At the r²SCAN level, LiYF4 [I41/a] shows a ΔE_f of -4.06 eV/atom.
When Hf2SnC (P63/mmc) is measured, the Young's modulus is 237 GPa. At the HSEsol level, Hf2SnC MAX phase shows an isotropic shear modulus of 97.8 GPa, an effective isotropic Young modulus Y of 243 GPa, a Poisson's ratio of a randomly oriented polycrystal of 0.242, an elastic stiffness c11 of 276 GPa, an elastic stiffness c12 of 74.1 GPa and an elastic stiffness c13 of 112 GPa.
Measurements on TbPO4 (I41/amd) find a refractive index of 1.866 (at 589 nm, along c). According to r²SCAN, TbPO4 [I41/amd] (on the r2SCAN+D4 structure) (remark: of the electrons alone, at long wavelengths) has a refractive index (RI) of 1.77 and a double refraction of 0.0990.
Measurements on Ru2MnGe (Fm-3m) find a = 5.985 Å (L21, 298 K). According to HSEsol, Ru2MnGe [Fm-3m] has a lattice parameter a of 5.927 Å.
At the r²SCAN level, rock-salt CsH shows an isotropic shear modulus of 6.64 GPa, an effective isotropic Young modulus Y of 16.2 GPa, a Poisson's ratio of a randomly oriented polycrystal of 0.221, an elastic stiffness c11 of 24.7 GPa and an elastic stiffness c33 of 24.7 GPa.
Measurements on Ni2TiGa (Fm-3m) find a volume of 12.71 Å³/atom (diffraction). According to rev-vdW-DF2, Heusler Ni2TiGa [Fm-3m] has a mean atomic volume of 12.6 Å3/atom.
Experimentally, ZnSc2S4 (Fd-3m) has a band gap of 2.1 eV (spinel). At the revPBE+D3 level, spinel ZnSc2S4 shows a calculated E_gap of 0.54 eV.
According to HSE06+D3, Na2CdGe2S6 [Cc] has a ΔE_f of -0.80 eV/atom.
Measurements on Bi4Ge3O12 (I-43d) find a band gap of 4.1 eV (eulytite, 298 K, approximate value). At the HSE06 level, Bi4Ge3O12 [I-43d] shows a calculated smallest direct band-gap energy E_g,dir of 5.05 eV.
At the an optimally tuned hybrid with spin-orbit coupling level, CsNbB2O6 [Pmn21] (on the r2SCAN structure) shows a calculated E_gap of 5.76 eV.
Experiment gives YCu2 (Imma) a = 4.308, b = 6.891, c = 7.303 Å (diffraction, on the paper's own axes). According to r²SCAN0, YCu2 [Imma] has a lattice parameter a of 4.290 Å, a lattice parameter b of 6.854 Å and a length of lattice vector c of 7.329 Å.
In experiments on Fe3O4 (Fd-3m), a = 8.39 Å. According to r²SCAN0, inverse spinel Fe3O4 has a lattice parameter a of 8.387 Å.
According to r²SCAN+D3, Li2MoO3(TeO3) [P21/c] has a lattice parameter a of 5.353 Å, a lattice parameter b of 12.924 Å, a length of lattice vector c of 8.387 Å and a lattice angle β of 124.58 deg.
At the r²SCANh level, CsSbSe2 [P21/c] (on the r2SCAN+rVV10 structure) shows a calculated smallest direct band-gap energy E_g,dir of 2.30 eV.
According to HSEsol, BaYb2CuO5 [Pnma] has a ΔE_f of -2.76 eV/atom.
At the PBE0 level, lead hexaferrite (PbFe12O19) shows a ΔE_f of -1.71 eV/atom.